Simulation summary

When BiMg3Sb5 (R3m) is calculated with r2SCAN+rVV10, the calculated Eg is 0.00 eV.
We ran r2SCANh on In2Si2O7 (Pnma) and found that its calculated Eg is 3.98 eV.
We ran TASK on K2Ge2O3 (R-3m) and found that its calculated Eg is 2.31 eV.
We ran GGA-PBEsol on NiYAs (P63/mmc) and found that its calculated Eg is 0.00 eV.
We ran r2SCAN0 on La2Si3O9 (P63/m) and found that its calculated Eg is 7.19 eV.
We ran GW (G₀W₀@r2SCAN) on coesite (silica) and found that its calculated Eg is 9.54 eV. Experimentally, SiO2 (phase not stated) has a band gap of 9.1 eV (298 K).
We ran HSE on BiPt2Sc2Sb (F-43m) and found that its calculated Eg is 0.47 eV.
We ran G0W0 with spin-orbit coupling on ZnIn2SnP4 (P-42m) and found that its calculated Eg is 1.35 eV.
When RbSr2BiO5 (Immm) is calculated with HSE, the calculated Eg is 2.80 eV.
We ran HSE on ZnIr2Se4 (Fd-3m) and found that its calculated Eg is 1.65 eV.
When AuInSiTe4 (I-4) is calculated with HSE, the calculated Eg is 0.87 eV.
When Mg2Be2Al2Te7 (C2) is calculated with HSE, the calculated Eg is 2.76 eV.
When beryllium imide (Pmn21) is calculated with HSE, the calculated Eg is 5.24 eV.
When Zr7Al3N11 (P31m) is calculated with r²SCAN, the calculated Eg is 0.00 eV.
We ran HSE on Hf2KSbS6 (C2/m) and found that its calculated Eg is 2.38 eV.
We ran DD-r2SCANH on 3C-silicon carbide (F-43m) and found that its calculated Eg is 2.60 eV. As measured, it has a band gap of 2.3 eV.